DFT results

formula & space group & system & method & remark & result & measured \\
\hline
GeBi$_2$Te$_4$ & - & point defect V$_\text{Ge}^{0}$ in a sheet, +1% equibiaxial in-plane strain on a 28-atom cell, with the pure elements as reservoirs & r²SCAN & doubtful: it includes the strain energy of another functional's geometry & defect formation enthalpy ΔH$_f$ 1.2 eV & - \\
Si2CN4 & Aea2 & (100) surface, 13.8 Å film & PBE & - & electron affinity χ 2.8 eV & - \\
NiZnAl$_4$(100) surface & #97 & t$_{film}$ = 15.1 Å & r²SCAN+rVV10 & - & DOS near E$_F$ (about ±0.2 eV) 0.341 states/eV per atom & - \\
Sc2AsPO8 & I-4m2 & - & HSEsol & - & computed E$_g$ 6.0 eV & - \\
SiGe(11-20) surface & #166 & 5.9 Å thick hydrogen-passivated film & HSE06@PBE & - & electron affinity χ 3.0 eV & - \\
ScInGaN$_3$ & #11 & - & PBE & - & directionally averaged hole effective mass (harmonic mean) 0.634 m_0; G$_H$ 95.27 GPa; Young's modulus (Voigt–Reuss–Hill average) 243.3 GPa; ν$_H$ 0.277; v$_L$ (polycrystal) 6.869 km s⁻¹ & - \\
InAlGa2S6 & Cm & - & PBEsol & - & ΔH$_f$ -0.7 eV per atom & - \\
CuPt-ordered GaAlAs$_2$(11-20) surface & #160 & t$_{film}$ = 12.2 Å & r²SCAN & - & average nearest-neighbor distance ⟨d$_{NN}$⟩ 2.437 Å; slab thickness between the outermost nuclei 10.50 Å; shortest nearest-neighbor distance 2.419 Å & - \\
palladium & - & point defect V$_\text{Pd}^{0}$, 27-site supercell & PBE & doubtful & DOS near E$_F$ (about ±0.4 eV) 1.630 states/eV per atom & - \\
WP2 & Cmc21 & (010) surface, 16.7 Å film & PBEsol & - & average nearest-neighbor distance ⟨d$_{NN}$⟩ 2.272 Å; slab thickness between the outermost nuclei 15.73 Å; shortest nearest-neighbor distance 2.146 Å & - \\
SnPtS$_4$ & #12 & freestanding sheet, 1 layer thick & PBE+D3(BJ) & - & average nearest-neighbor distance ⟨d$_{NN}$⟩ 2.428 Å; distance between the outermost atomic planes 2.827 Å; lattice parameter along the a axis 3.603 Å; b 6.224 Å & - \\
InAlO3 & R3m & (11-20) surface, 8.2 Å film & HSEsol & - & computed E$_g$ 2.9 eV & - \\
fcc tin(111) surface & - & t$_{film}$ = 10.9 Å & LDA & - & work function Φ 4.2 eV & Sn (I41/amd): work function = 4.38 eV (clean surface in vacuum) \\
RuGa$_3$ & #136 & point defect V$_\text{Ga}^{0}$ (3-fold site), 32-atom cell, Ru-rich growth conditions & LDA & - & defect formation enthalpy ΔH$_f$ 2.5 eV & - \\
chalcopyrite BeSiAs$_2$ & #122 & - & r²SCAN & - & ΔH$_f$ -0.3 eV per atom & - \\
Ga$_5$AlP$_6$ & #156 & - & HSE06@PBE & - & computed largest energy gap near the Fermi level 2.156 eV; computed HOMO-LUMO gap 2.156 eV & - \\
MgZnSn$_2$O$_6$ & #146 & - & SevenNet-0 (machine-learned potential) & - & ΔH$_f$ -1.8 eV per atom & - \\
HfSeTe & #187 & - & LDA & - & DOS near E$_F$ (about ±0.4 eV) 0.444 states/eV per atom & - \\
Al$_2$PAs(11-20) surface & #160 & t$_{film}$ = 7.9 Å & PBE & - & surface energy γ 0.8 J m⁻² & - \\
CoNiSi$_2$(001) surface & #4 & t$_{film}$ = 4.5 Å & PBE & - & DOS near E$_F$ (about ±0.2 eV) 0.566 states/eV per atom & - \\
In3Ga2P2As3 & Imm2 & - & LAK & - & directionally averaged hole effective mass (harmonic mean) 0.181 m_0 & - \\
zinc-blende GaP & F-43m & (110) surface, 3.9 Å film & PBEsol & - & IP 5.5 eV & ionisation energy = 6.01 eV ((110) face) \\
WMoN$_2$ & #156 & - & PBEsol & doubtful & mean Fermi speed 3.684 10⁵ m/s & - \\
Ag$_3$In & #164 & point defect V$_\text{Ag}^{0}$ (next to 12 Ag), 36-atom cell, Ag-rich growth conditions & PBEsol & - & defect formation enthalpy ΔH$_f$ 1.1 eV & - \\